| compound | space group | case | functional | remark | result | experiment |
|---|---|---|---|---|---|---|
| CdHgC₄N₄S₄ | I-4 | - | HSE | - | calculated largest spacing between adjacent energy levels near the Fermi level 3.602 eV; calculated gap between the highest occupied and lowest unoccupied levels 3.602 eV | band gap 3.27 eV |
| ScIn₂S₄ | Imma | neutral Cuᵢ center, 28 atoms per supercell | GGA-PBEsol | - | density of states within about 0.4 eV of the Fermi energy 0.287 states/eV per atom | - |
| Sn₃Se₃S | P2₁/m | two-dimensional (2D) nanosheet, 1L nanosheet | rVV10 | - | E_vac − E_CBM 4.8 eV | - |
| PtSnMoS₆ | P312 | two-dimensional (2D) nanosheet, 1L nanosheet | rVV10 | - | cleaving energy 0.4 J/m2 | - |
| TaW5Mo6 | Immm | - | r²SCAN | - | density of states within about 0.4 eV of the Fermi energy 0.451 states/eV per atom | - |
| NbRuRhPt | Pmmm | neutral Vac_Ru center, 32 atoms per supercell | r2SCAN+SOC | - | density of states within about 0.4 eV of the Fermi energy 0.569 states/eV per atom | - |
| WReS₄ | Pmmn | - | vdW-DF-cx | doubtful: it includes the strain energy of another functional's geometry | formation energy per atom -0.8 eV per atom | - |
| Mg₄ZnSn₃ | P4/mmm | - | r²SCAN | - | cell parameter a 3.268 Å; unit-cell parameter c 16.48 Å; calculated density 4.895 g/cc; ⟨d_NN⟩ 3.053 Å; shortest interatomic contact 2.857 Å | - |
| CdSiN₂(110) surface | I-42d | d_slab = 13.5 Å | HSE | - | ionization potential (IP) 6.2 eV | - |
| TlInF₃(100) surface | I4/mmm | d_slab = 6.5 Å | HSE | - | E_vac − E_CBM 2.8 eV | - |
| TaW2Mo3 | P4/mmm | Sn substituting for Ta, 1 in 4 | DFT-LDA | - | density of states within about 0.4 eV of the Fermi energy 0.560 states/eV per atom | - |
| PdSnSe4 | C2/m | N substituting for Se (next to 2 Pd and 1 Sn), 1 in 24 | SCAN+rVV10 | - | net magnetic moment of the simulation cell (spin only) 1 Bohr magnetons; maximum site-projected spin moment 0.617 Bohr magnetons | - |
| Ni2MnIn | Fm-3m | (110) surface, 8.4 Å film | AM05 | - | work function 4.3 eV | - |
| FeIr₄Al₃ | P4/mmm | neutral Vac_Ir center, 32 atoms per supercell | OFR2 | - | density of states within about 0.4 eV of the Fermi energy 0.419 states/eV per atom; near-E_F spin polarization -35.64 %; net magnetic moment of the simulation cell (spin only) 16.88 Bohr magnetons; maximum site-projected spin moment 3.245 Bohr magnetons | - |
| chalcopyrite ZnSnP2 | I-42d | Zr substituting for Zn, 1 in 10 | GGA-PBEsol | - | energy of substitution 0.8 eV | - |
| ZrWMoN₂(010) surface | Cc | d_slab = 5.2 Å | TM | doubtful: it includes the strain energy of another functional's geometry | surface energy σ 2.6 J/m2 | - |
| Sc₂PdAu | P4/mmm | neutral Sc_Au center, 32 atoms per supercell | SOGGA11 | - | density of states within about 0.4 eV of the Fermi energy 0.796 states/eV per atom | - |
| SrSe₂ | C2/c | - | r²SCAN | - | cell parameter a 9.611 Å; cell length b 4.756 Å; unit-cell parameter c 8.849 Å | - |
| SrAu4As2 | P42/mnm | neutral As vacancy, 28-atom cell, from the pure elements | GGA-PBEsol | - | E_form 0.6 eV | - |
| ZrTiO4 | P2/c | (010) surface, 15.4 Å film | GGA-PBEsol | - | surface energy σ 0.7 J/m2 | - |
| Hf₆Fe₅Rh | C2/m | - | PBEsol+DMFT | - | largest persistent d-electron local moment in the paramagnet 0.316 Bohr magnetons; highest instantaneous on-site magnetic moment of the d electrons 1.678 Bohr magnetons | - |
| LiCdPSe4 | I-4 | (100) surface, 9.3 Å film | DFT-LDA | - | E_vac − E_CBM 3.9 eV | - |
| gold oxychloride (AuOCl) | R-3 | H_O center, 1/12 substitution | HSE | - | calculated largest spacing between adjacent energy levels near the Fermi level 1.224 eV; calculated gap between the highest occupied and lowest unoccupied levels 1.224 eV; net magnetic moment of the simulation cell (spin only) 1 Bohr magnetons; maximum site-projected spin moment 0.278 Bohr magnetons | - |
| In₂TiO₃(100) surface | Pnma | d_slab = 6.0 Å | r²SCAN | - | ⟨d_NN⟩ 1.992 Å; geometric slab thickness excluding atomic radii 7.285 Å; shortest interatomic contact 1.808 Å | - |